{"compound": "trigonal CaCdZnSb₂ (calcium cadmium zinc antimonide)", "space_group": "P3m1, No. 156", "method": "rSCAN", "theoretical smallest direct gap [eV]": 0.358}
{"compound": "monoclinic ordered InTe₀.₅Se₀.₅", "space_group": "Cm, No. 8", "method": "LDA", "theoretical smallest direct gap [eV]": 0.504}
{"compound": "orthorhombic SnSi₅ (tin silicide)", "space_group": "Imm2, No. 44", "method": "GW (G₀W₀@PBE)", "theoretical smallest direct gap [eV]": 1.075}
{"compound": "cinnabar-type HgTe", "system": "under biaxial strain of -1% in the (0001) plane", "method": "HSE06@PBE", "theoretical smallest direct gap [eV]": 1.230, "observed": "unstrained HgTe (F-43m): band gap = 0.0 eV (300 K)"}
{"compound": "trigonal Cd₂ZnSeTe₂", "space_group": "P3m1, No. 156", "method": "HSE06", "theoretical smallest direct gap [eV]": 1.250}
{"compound": "trigonal LaYO₃ (lanthanum yttrium oxide)", "space_group": "P3m1, No. 156", "method": "HSE06", "theoretical smallest direct gap [eV]": 5.890}
{"compound": "monoclinic ordered Rb₀.₅Na₀.₅HO", "space_group": "Pm, No. 6", "system": "under biaxial strain of +1% in the (001) plane", "method": "PBE0", "theoretical smallest direct gap [eV]": 4.855}
{"compound": "hexagonal CsI (cesium iodide)", "space_group": "P6₃/mmc, No. 194", "system": "pressurized to 1 GPa", "method": "WC", "theoretical smallest direct gap [eV]": 3.948, "observed": "CsI (Pm-3m) at ambient pressure: band gap = 6.14 eV (9 K, three-photon spectroscopy)"}
{"compound": "orthorhombic K₃RbSeTe₄", "space_group": "Imm2, No. 44", "system": "-1.5% equibiaxial strain in (001), other strain components zero", "method": "HSE06", "theoretical smallest direct gap [eV]": 1.167}
{"compound": "tetragonal ordered Sr₀.₅Ca₀.₅TiO₃", "space_group": "I4̄2m, No. 121", "method": "HSEsol", "theoretical smallest direct gap [eV]": 3.641}
{"compound": "orthorhombic SrPbZrTiO₆", "space_group": "Pmm2, No. 25", "method": "HSE06", "theoretical smallest direct gap [eV]": 4.305}
{"compound": "rhombohedral MgCaO₂ (magnesium calcium oxide)", "space_group": "R3̄m, No. 166", "method": "PBEsol", "theoretical smallest direct gap [eV]": 4.332}
{"compound": "tetragonal ordered Sn₀.₁₂₅Si₀.₈₇₅", "space_group": "P4̄m2, No. 115", "method": "HSE06@PBE", "theoretical smallest direct gap [eV]": 0.861}
{"compound": "tetragonal ordered Ba₀.₅Ca₀.₅ZrO₃", "space_group": "P4/mmm, No. 123", "method": "GW (G₀W₀@PBEsol)", "theoretical smallest direct gap [eV]": 5.183}
{"compound": "tetragonal B₂PN", "space_group": "P4̄m2, No. 115", "system": "under biaxial strain of -1.6% in the (001) plane", "method": "HSE06", "theoretical smallest direct gap [eV]": 1.392}
{"compound": "elpasolite Cs₂AgInCl₆", "system": "uniaxial strain ε = -2% along [111]", "method": "HSE06@PBE", "theoretical smallest direct gap [eV]": 2.249}